Computed values

Measurements on unstrained PbSb2O6 (P-31m) find a refractive index of 1.92 (at 589 nm, along c, immersion in Cargille liquids).
Task: estimate the r²SCAN result for lead metaantimonate [P-31m] (+2.4% biaxial strain in the (10-10) plane, other dimensions held).
Answer: lowest q = 0 optical phonon frequency ν_opt (minus sign if imaginary) 51.10 1/cm, average ε_∞ 4.071 and long-wavelength refractive index n_∞ averaged over polarisation directions 2.018

Task: estimate the PBE result for TiNbN2 [P-6m2].
Answer: average DOS within approximately ±0.2 eV of the Fermi level 0.453 states/eV per atom and mean magnitude of the group velocity on the Fermi surface 3.746 10⁵ m/s

Task: estimate the PBEsol result for Ga2InN3 [P-3m1].
Answer: static relative permittivity 90

Q: What does PBE give for YLuSe2F2 [R-3m] (-1.6% biaxial strain in the (0001) plane)?
A: The lattice strain perpendicular to the (0001) planes is 0.740 %.

Task: estimate the r²SCAN result for cubic perovskite calcium titanate.
Answer: CBM effective mass 0.59 m0

Q: What does HSEsol give for an ultrathin sheet of NiIBr (+4% biaxial strain in its plane) (remark: doubtful)?
A: The EA is 3.9 eV.

Task: estimate the PBE result for ZnGeNAs [P3m1] (at 5 GPa).
Answer: mean atomic volume 16 Å3/atom

Task: estimate the vdW-DF2 result for IrRhAl6 [P-6m2] (remark: doubtful: it includes the strain energy of another functional's geometry).
Answer: formation energy -0.5 eV per atom

Task: estimate the PBE result for ZrTi9Ge6 [Amm2] (+1.6% biaxial strain in the (010) plane, other dimensions held).
Answer: average DOS within approximately ±0.4 eV of the Fermi level 0.794 states/eV per atom, strain-induced change in total energy 7.655 meV per atom and mean in-plane stress (negative in compression) 4.378 GPa

Q: What does MACE-MPA-0 (machine-learned potential) give for KScHf2O6 [Amm2]?
A: The mean atomic volume is 14 Å3/atom.

In experiments on unstrained MnSb2S4 (Pnma), the volume is 22.45 Å³/atom (diffraction).
Q: What does rev-vdW-DF2 give for monoclinic MnSb2S4 [C2/m] (-0.75% biaxial strain in the (001) plane)?
A: The mean atomic volume is 23 Å3/atom.

As measured, unstrained SrTiO3 (cubic perovskite, Pm-3m) has a highest zone-centre phonon of 546.1 cm⁻¹ (single crystal, 300 K, FTIR reflectivity).
Q: What does LDA give for cubic strontium titanate [Pm-3m] (-3% uniaxial strain along [001]) (remark: without LO-TO splitting)?
A: The maximum zone-center phonon frequency (no LO-TO splitting) is 635 1/cm.

Task: estimate the r²SCAN result for In3NSb2 [P3m1].
Answer: mean atomic volume 28 Å3/atom

Measurements on Pd (Fm-3m) find a bulk modulus of 193.1 GPa (fcc, 298 K, derived from single-crystal elastic constants).
Q: What does SevenNet-l3i5 (machine-learned potential) give for palladium?
A: The bulk modulus B_0 is 166 GPa.

Q: What does LDA give for Cr2O3 [R-3c] (+2.4% shear strain between [11-20] and [1-100])?
A: The avg. NN distance r_NN is 1.903 Å, the distance from chromium to the closest atom in its first coordination shell is 1.900 Å and the maximum first-shell bond length around chromium is 1.979 Å.

As measured, In0.5Ga1.5O3 (alloy) has a band gap of 4.55 eV (PLD film).
Q: What does PBEsol give for ordered In0.5Ga1.5O3 [R3] (+2% biaxial strain in the (0001) plane)?
A: The calculated bandgap energy is 1.8 eV.

Task: estimate the PBEsol result for PtCu3 [R-3m].
Answer: density 12.77 g/cc, avg. NN distance r_NN 2.536 Å, a 2.637 Å and mean distance d_avg of the 12 nearest atoms from the Pt site 2.648 Å

Q: What does mBJ give for ordered ZnS0.25Se0.5Te0.25 [Pmm2]?
A: The calculated lowest direct bandgap is 2.409 eV.

Q: What does PET-OMat-S (machine-learned potential) give for VPtSi [P-62m] (remark: not the ground state)?
A: The bulk modulus B_0 is 175 GPa.

Task: estimate the WC result for an ultrathin sheet of tungsten disulfide (+1.6% biaxial strain in its plane).
Answer: ionisation energy 5.7 eV

Q: What does PBE give for Ga3AlN4 [Cm] (Cm order with 42% unlike pairs)?
A: The density is 5.284 g/cc, the avg. NN distance r_NN is 1.935 Å, the a is 10.58 Å, the b-axis lattice constant is 3.191 Å, the unit cell dimension c is 11.05 Å and the β angle of the conventional unit cell is 100.1 degrees.

Task: estimate the SevenNet-l3i5 (machine-learned potential) result for ordered CdSe0.25Te0.75 [Cm].
Answer: total energy with respect to the Pm structure 1.07 meV per atom

Task: estimate the r²SCAN result for ordered Pt2Ge0.5Sn0.5 [P-6m2].
Answer: average DOS within approximately ±0.2 eV of the Fermi level 0.522 states/eV per atom

Q: What does PBE give for ordered Sn0.5Ge0.5O2 [Pmn21] (remark: doubtful: the differences between the cells may be largely numerical noise or rounding)?
A: The harmonic mean of the directional hole effective masses is 1.523 m0.

Task: estimate the PBEsol result for Mg2AgCd [Fm-3m] (at 8 GPa).
Answer: average DOS within approximately ±0.2 eV of the Fermi level 0.247 states/eV per atom and mean magnitude of the group velocity on the Fermi surface 13.22 10⁵ m/s

As measured, unstrained LiNbO3 (R3c) has a smallest direct gap of 3.9 eV (single crystal, 298 K, direct transition).
Task: estimate the PBE result for ferroelectric lithium niobate (+1% uniaxial strain along [1-100]).
Answer: calculated lowest direct bandgap 3.493 eV

Task: estimate the r²SCAN result for alpha-molybdenum diboride.
Answer: average DOS within approximately ±0.2 eV of the Fermi level 0.473 states/eV per atom and mean magnitude of the group velocity on the Fermi surface 6.728 10⁵ m/s

Measurements on unstrained SnO2 (tetragonal, P42/mnm) find a = 4.761, c = 3.201 Å (polycrystal, minority phase in sintered SnTe pellet, powder XRD Rietveld) and a density of 6.85 g/cm³ (298 K).
Q: What does PBE give for rutile SnO2 [P42/mnm] (+2% biaxial strain in the (001) plane)?
A: The a is 4.929 Å, the unit cell dimension c is 3.202 Å, the density is 6.435 g/cc, the avg. NN distance r_NN is 2.091 Å, the distance from tin to the closest atom in its first coordination shell is 2.091 Å and the maximum first-shell bond length around tin is 2.140 Å.

Task: estimate the PBE result for a sheet of Ga2SeS (+2% biaxial strain in its plane).
Answer: ionisation energy 5.9 eV

Task: estimate the rSCAN result for MnFe2Ni3 [P4/mmm] (+1% biaxial strain in the (001) plane, other dimensions held).
Answer: magnetization M 1.8 Bohr magnetons per atom

Q: What does LDA give for Cu2ZrP2 [P-3m1] (+0.8% biaxial strain in the (0001) plane)?
A: The average DOS within approximately ±0.2 eV of the Fermi level is 0.135 states/eV per atom, the strain-induced change in total energy is 1.646 meV per atom and the mean in-plane stress (negative in compression) is 2.213 GPa.

Task: estimate the PET-OMat-S (machine-learned potential) result for Cu2PbZrTe4 [Pm].
Answer: Hill shear modulus 20.03 GPa, Young's modulus E in the Hill approximation 52.90 GPa, Poisson's ratio from the Hill-averaged bulk and shear moduli 0.321, polycrystalline P-wave velocity 3.307 km s⁻¹, shear sound speed (polycrystalline) 1.699 km s⁻¹ and θ_D^el 186.6 K